At the EAM (force field) level, Fe<sub>3</sub>Co<sub>2</sub>Pt (P-3m1) shows a lowest q = 0 optical phonon frequency ν<sub>opt</sub> (minus sign if imaginary) of 121.0 1/cm.
At the PET-OMat-S (machine-learned potential) level, Na<sub>3</sub>AuCl<sub>4</sub> (I4/mmm) shows a lowest q = 0 optical phonon frequency ν<sub>opt</sub> (minus sign if imaginary) of 26.18 1/cm.
According to MACE-MPA-0 (machine-learned potential), monoclinic ZrO2 (P21/c) has a lowest q = 0 optical phonon frequency ν<sub>opt</sub> (minus sign if imaginary) of 96.37 1/cm.
According to rigid-ion Morse (force field), MgSiO<sub>3</sub> (R3c) (-0.8% uniaxial strain along [1-100]) has a lowest q = 0 optical phonon frequency ν<sub>opt</sub> (minus sign if imaginary) of 202.8 1/cm.
At the GGA-PBEsol level, Ga2AsSb (P3m1) shows a lowest q = 0 optical phonon frequency ν<sub>opt</sub> (minus sign if imaginary) of 40.49 1/cm.
According to PET-MAD-S 1.6 (machine-learned potential), Zr<sub>2</sub>CN (P4/mmm) (+0.75% uniaxial strain along [100]) has a lowest q = 0 optical phonon frequency ν<sub>opt</sub> (minus sign if imaginary) of 187.7 1/cm.
According to GGA-PBEsol, CsLaS2 (R-3m) (+1% biaxial strain in the (0001) plane) has a lowest q = 0 optical phonon frequency ν<sub>opt</sub> (minus sign if imaginary) of 54.79 1/cm.
At the GGA-PBE level, cubic Laves phase MgZn<sub>2</sub> shows a lowest q = 0 optical phonon frequency ν<sub>opt</sub> (minus sign if imaginary) of 70.00 1/cm.
According to SevenNet-0 (machine-learned potential), Cs<sub>2</sub>LiAsBr<sub>6</sub> (P4/mmm) has a lowest q = 0 optical phonon frequency ν<sub>opt</sub> (minus sign if imaginary) of -136.9 1/cm.
According to rigid-ion Morse (force field), Sr<sub>2</sub>CaO<sub>3</sub> (P-3m1) (+2.4% biaxial strain in the (0001) plane) has a lowest q = 0 optical phonon frequency ν<sub>opt</sub> (minus sign if imaginary) of 107.9 1/cm.
At the MACE-MPA-0 (machine-learned potential) level, FeCo2NiB4 (Pm) shows a lowest q = 0 optical phonon frequency ν<sub>opt</sub> (minus sign if imaginary) of 160.8 1/cm.
According to rigid-ion Morse (force field), CaZn3O4 (P3m1) has a lowest q = 0 optical phonon frequency ν<sub>opt</sub> (minus sign if imaginary) of 41.12 1/cm.
At the PET-OMAD-S+D3(BJ) (machine-learned potential) level, 1T-SnSe<sub>2</sub> (+1.2% biaxial strain in the (0001) plane) (remark: doubtful: it relaxed to a cell whose proportions differ from the given one's by over 8%) shows a lowest q = 0 optical phonon frequency ν<sub>opt</sub> (minus sign if imaginary) of 148.6 1/cm.
At the MACE-MPA-0 (machine-learned potential) level, rock-salt YSe (Fm-3m) (-1% biaxial strain in the (001) plane) shows a lowest q = 0 optical phonon frequency ν<sub>opt</sub> (minus sign if imaginary) of 167.0 1/cm.
According to PET-MAD-S 1.6 (machine-learned potential), YAgOS (I-4m2) (at 2 GPa) has a lowest q = 0 optical phonon frequency ν<sub>opt</sub> (minus sign if imaginary) of -239.7 1/cm.
According to GGA-PBEsol, beta-Si<sub>3</sub>N<sub>4</sub> (P6<sub>3</sub>/m) has a lowest q = 0 optical phonon frequency ν<sub>opt</sub> (minus sign if imaginary) of 174.2 1/cm.
According to PET-OMAD-S (machine-learned potential), a two-dimensional (2D) nanosheet of ScInSe<sub>2</sub>Te has a lowest q = 0 optical phonon frequency ν<sub>opt</sub> (minus sign if imaginary) of 19.92 1/cm.
According to SevenNet-l3i5 (machine-learned potential), ordered GeZr<sub>0.5</sub>Ti<sub>0.5</sub>O<sub>3</sub> (P4/mmm) has a lowest q = 0 optical phonon frequency ν<sub>opt</sub> (minus sign if imaginary) of -278.2 1/cm.
At the PET-MAD-S 1.6+D3(BJ) (machine-learned potential) level, ordered Ti<sub>0.5</sub>Zr<sub>0.5</sub>S<sub>2</sub> (P3m1) shows a lowest q = 0 optical phonon frequency ν<sub>opt</sub> (minus sign if imaginary) of 23.20 1/cm.
According to PET-OMat-S (machine-learned potential), InBPSb (P3m1) has a lowest q = 0 optical phonon frequency ν<sub>opt</sub> (minus sign if imaginary) of -40.09 1/cm.
At the PET-OMAD-S (machine-learned potential) level, ordered In<sub>0.5</sub>Ga<sub>0.5</sub>P<sub>0.5</sub>As<sub>0.5</sub> (P3m1) (at 1 GPa) shows a lowest q = 0 optical phonon frequency ν<sub>opt</sub> (minus sign if imaginary) of 48.47 1/cm.
In experiments on unstrained KNbO3 (Amm2), the electronic permittivity is 4.69 and the refractive index is 2.2 (single crystal, at 633 nm). At the r2SCAN+D3(BJ) level, KNbO<sub>3</sub> (P4mm) (+1.6% uniaxial strain along [100]) shows a lowest q = 0 optical phonon frequency ν<sub>opt</sub> (minus sign if imaginary) of -224.1 1/cm, an ε<sub>∞</sub> (isotropic average) of 5.235 and a long-wavelength refractive index n<sub>∞</sub> averaged over polarisation directions of 2.288.
At the r2SCAN+D3(BJ) level, 1T-TiSe<sub>2</sub> (at 6 GPa) shows a lowest q = 0 optical phonon frequency ν<sub>opt</sub> (minus sign if imaginary) of 156.0 1/cm.
At the MACE-MPA-0 (machine-learned potential) level, CaTiO2Se (P4/mmm) shows a lowest q = 0 optical phonon frequency ν<sub>opt</sub> (minus sign if imaginary) of -288.4 1/cm.
At the PET-OMAD-S (machine-learned potential) level, InAlO<sub>3</sub> (P6<sub>3</sub>/mmc) (+1% biaxial strain in the (10-10) plane) shows a lowest q = 0 optical phonon frequency ν<sub>opt</sub> (minus sign if imaginary) of 89.68 1/cm.
At the PBE+D3 level, ordered Mg<sub>0.5</sub>Zn<sub>0.5</sub>O (Cmmm) shows a lowest q = 0 optical phonon frequency ν<sub>opt</sub> (minus sign if imaginary) of 23.50 1/cm.
According to RPBE, TiSi (Cmmm) (+1.5% biaxial strain in the (010) plane) has a lowest q = 0 optical phonon frequency ν<sub>opt</sub> (minus sign if imaginary) of 139.9 1/cm.
When PbZr0.5Ti0.5O3 (alloy, P4mm) is measured, the refractive index is 2.54 (film, ellipsometry at 633 nm). When PbZr0.5Ti0.5O3 (perovskite, P4mm) is measured, the electronic permittivity is 5.64 (film, spectroscopic ellipsometry). At the GGA-PBE level, Pb2ZrTiO6 (P4mm) shows a lowest q = 0 optical phonon frequency ν<sub>opt</sub> (minus sign if imaginary) of 33.26 1/cm, an ε<sub>∞</sub> (isotropic average) of 6.237, a long-wavelength refractive index n<sub>∞</sub> averaged over polarisation directions of 2.498 and a Δn (n<sub>e</sub> − n<sub>o</sub>) of -0.089.
According to PET-OMat-S (machine-learned potential), 3C-SiC (+1% biaxial strain in the (001) plane) has a lowest q = 0 optical phonon frequency ν<sub>opt</sub> (minus sign if imaginary) of 762.8 1/cm.
At the MACE-MPA-0 (machine-learned potential) level, TiWAl<sub>2</sub>Ru<sub>2</sub> (Imm2) shows a lowest q = 0 optical phonon frequency ν<sub>opt</sub> (minus sign if imaginary) of -90.25 1/cm.
At the GFN1-xTB (tight binding) level, wurtzite GaN (P63mc) (+2% uniaxial strain along [1-100], other dimensions held) shows a lowest q = 0 optical phonon frequency ν<sub>opt</sub> (minus sign if imaginary) of 96.92 1/cm.
According to PET-OMAD-S (machine-learned potential), SrGaSb (R3) has a lowest q = 0 optical phonon frequency ν<sub>opt</sub> (minus sign if imaginary) of 19.03 1/cm.